First-principles data

crystal  symmetry  system  functional  remark  magnetic moment [Bohr magnetons per atom]  expt.
cubic In3U  Pm-3m, No. 221  -  PBEsol+SOC  not the ground state  0.56  -
USb2  Pnma  -  HSE06 hybrid DFT  -  0.69  -
tetragonal GdSbO4  I41/a, No. 88  -  r2SCAN meta-GGA  -  1.17  -
monoclinic Au2Ag4Pd3Mn2  C2/m, No. 12  FM spin arrangement  AM05  -  0.79  -
NiRuF6  P312  -  OFR2  -  0.50  -
L10 PtFe  -  -  DFT-LDA  -  1.53  net moment 1.7 μB/atom
monoclinic NiLiI4  P2/m, No. 10  -  r²SCAN-L  -  0.19  -
hexagonal VNb4C3  P63/mmc, No. 194  -  DFT (PBEsol)  -  0.28  -
B20 CrGe  -  +1.5% strain along [111], no Poisson relaxation  DFT-LDA  -  0.43  -
PuPt2  Fd-3m  -  r2SCAN meta-GGA  -  1.75  -
rhombohedral CrVW3N5  R3m, No. 160  pressure: 4.5 GPa  r2SCAN meta-GGA  not the ground state  0.48  -
trigonal MnCo2Fe3  P-3m1, No. 164  -  DFT (PBEsol)  -  2.07  -